Computed values

Compound & Symmetry & Case & measured & Functional & Remark & Result \\
\hline
Mn3InN & Pm-3m, No. 221 & - & - & GGA-PBEsol & - & near-Fermi-level density of states (DOS, window half-width ≈ 0.2 eV) 0.806 states/eV per atom; spin polarization ratio near the Fermi energy -29.20 %; maximum local spin moment 0.996 Bohr magnetons \\
Mn2Co2N & P4/mmm, No. 123 & (110) in-plane biaxial strain of -2% & - & GGA-PBEsol & - & mean atomic volume 9.9 Å3/atom \\
PbSrTi2O6 & Fm-3m & on the lattice of BaSrTi2O6 & - & r²SCAN & - & mean nearest-neighbour (NN) spacing 2.143 Å; average Pb-site bond length (12 nearest neighbors) 2.798 Å \\
CoPdCu & P-3m1, No. 164 & +1.5% equibiaxial strain in (0001), other strain components zero & - & WC & - & near-Fermi-level density of states (DOS, window half-width ≈ 0.2 eV) 0.968 states/eV per atom; spin polarization ratio near the Fermi energy -65.15 %; maximum local spin moment 1.776 Bohr magnetons \\
HfSn2O6 & P-3m1, No. 164 & - & - & GGA-PBEsol & - & formation energy per atom -2.17 eV/atom \\
Th3Al2 & P4/mbm, No. 127 & (001) in-plane biaxial strain of +3% & - & PET-MAD-S 1.6 (machine-learned potential) & without LO-TO splitting & maximum zone-center phonon frequency (no LO-TO splitting) 299 cm^-1 \\
SrMg2CO & P3m1, No. 156 & (10-10) in-plane biaxial strain of -1.6% & - & SevenNet-0 (machine-learned potential) & - & strain energy 2.601 meV/atom; average of the two in-plane principal stresses (tension taken as positive) -1.696 GPa \\
Rb2HgCrF6 & Fm-3m, No. 225 & - & - & WC & - & net spin moment 0.23 μ_B/atom \\
Pb3Sn2Se2Te3 & I4mm & +3% uniaxial strain along [110], other dimensions held & - & GGA-PBEsol & - & electron band mass 0.50 m_0 \\
face-centered cubic iridium & - & - & volume 14.15 Å³/atom (diffraction) & GGA-PBEsol & - & mean atomic volume 14.1 Å3/atom \\
ordered SnW0.5Mo0.5Se4 & Imm2, No. 44 & uniaxial strain ε = -2.4% along [001] & - & SCAN & - & calculated band gap Eg 0.00 eV \\
As2Te3 & - & sheet, +2.4% biaxial strain in its plane & - & r²SCAN & - & ionization potential (IP) 5.03 eV \\
zinc-blende ZnS & F-43m & - & shear modulus 30.9 GPa (isotropic average of measured elastic constants), Young's modulus 74.5 GPa (Cleartran), C11 104 GPa (cubic, single crystal), C12 64.4 GPa (zincblende), C44 46.13 GPa (β, single crystal) & r²SCAN & - & VRH shear modulus G 34.47 GPa; VRH Young's modulus 89.96 GPa; elastic stiffness constant C11 103.2 GPa; elastic stiffness constant C12 63.76 GPa; elastic stiffness constant C44 50.04 GPa \\
CrGeSeTe & R3m, No. 160 & - & - & GGA-PBEsol & - & mean atomic volume 21.6 Å3/atom \\
ordered Sn0.5Ge0.5O2 & Cmmm, No. 65 & shear strain of +1.5% between the [100] and [001] directions & - & GW (G0W0@PBE) & - & calculated band gap Eg 2.66 eV \\
In2GaNAs2 & P3m1, No. 156 & 4.5 GPa & - & r2SCAN+rVV10 & - & mean atomic volume 21.0 Å3/atom \\
Hf3S2Se3Te & P3m1 & +1.2% biaxial strain in the (0001) plane & - & r2SCAN+D3(BJ) & - & mean atomic volume 25.4 Å3/atom \\
Mg2CdZn3O6 & P3m1, No. 156 & - & - & GGA-PBEsol & - & electron band mass 0.24 m_0 \\
InGa5As5Sb & P3m1 & -2.4% biaxial strain in the (0001) plane & - & r²SCAN & - & mean atomic volume 23.8 Å3/atom \\
Ir2NiSi6 & I4/mmm, No. 139 & - & - & GGA-PBE & - & near-Fermi-level density of states (DOS, window half-width ≈ 0.2 eV) 0.279 states/eV per atom \\
layered perovskite Sr2MoO4 & - & 3 GPa & Sr2MoO4 (K2MgF4 type, I4/mmm) at ambient pressure: a = 3.92, c = 12.84 Å & GGA-PBEsol & - & lattice parameter a 3.856 Å; c-axis length 12.75 Å; density 5.872 g/cm^3; mean nearest-neighbour (NN) spacing 2.105 Å; shortest O–X distance (X in the first shell) 1.928 Å; longest O–neighbour distance in the first coordination sphere 2.091 Å \\
Ge2ZrSnO6 & P4/mmm, No. 123 & - & - & LDA & - & elastic stiffness constant C33 344.0 GPa; elastic stiffness constant C44 52.33 GPa \\
IrCu & P-6m2, No. 187 & (0001) in-plane biaxial strain of +1.5% & - & PET-OMat-S (machine-learned potential) & - & mean atomic volume 13.8 Å3/atom \\
La2ZnVO6 & P4/mmm & - & - & GGA-PBE & - & net spin moment 0.09 μ_B/atom \\
iron monoxide & Fm-3m, No. 225 & +2.4% equibiaxial strain in (111), other strain components zero & - & GGA-PBEsol & - & mean nearest-neighbour (NN) spacing 2.155 Å; shortest Fe–X distance (X in the first shell) 2.155 Å; longest Fe–neighbour distance in the first coordination sphere 2.155 Å \\
lithium scandium oxide & P41212, No. 92 & - & - & LDA & - & orientationally averaged effective hole mass (harmonic average) 4.308 m_0 \\
FeGe2Te2Se & P1 & - & - & LDA & not the ground state; doubtful: it includes the strain energy of another functional's geometry & formation energy per atom 0.06 eV/atom \\
LiGaO2 & P41212 & - & - & GGA-PBEsol & without LO-TO splitting & maximum zone-center phonon frequency (no LO-TO splitting) 725 cm^-1 \\
Pb2ZrSnO6 & R3m, No. 160 & - & - & LDA & - & calculated minimum vertical band gap 2.950 eV \\
titanium(IV) oxide & P3121, No. 152 & - & TiO2 (anatase, I41/amd): smallest direct gap 3.5 eV & GLLB-SC & - & calculated minimum vertical band gap 5.946 eV \\
Sc5In3N8 & Pmm2 & +1.6% uniaxial strain along [010] & - & GGA-PBE & - & mean atomic volume 12.2 Å3/atom \\
YTaAg2Cu8 & R3m & - & - & GGA-PBE & - & near-Fermi-level density of states (DOS, window half-width ≈ 0.4 eV) 0.451 states/eV per atom \\